DFT results

Crystal  Symmetry  System  Method  Remark  Theoretical energy band gap [eV]  measured
SnAuPdSb(11-20)  P3m1, no. 156  6.3 Å thin film  DFT (PBEsol)  -  0.00  -
Ga2Mn2Cu2Se5S  P1, no. 1  -  DFT (r2SCAN)  not the ground state  0.48  -
LaI3 (lanthanum(III) iodide)  Cmcm, no. 63  nanosheet, 2 ML  HISS  -  3.16  bulk LaI3 (Cmcm): band gap = 3.3 eV
MgScZr2  -  (110) film, about 9 Å thick  HISS+SOC  -  0.00  -
TiV2  -  (110) film, about 9 Å thick  DFT (PBEsol)  -  0.00  -
Cu2La2CaO6(101)  I4/mmm, no. 139  11.1 Å thin film  HSEsol  -  0.00  -
NbPdGa  I4mm  (110) surface, 6.1 Å film  DFT (PBEsol)  -  0.00  -
AlZr2C(11-20)  R-3m, no. 166  9.9 Å thin film  DFT (LDA)  -  0.00  -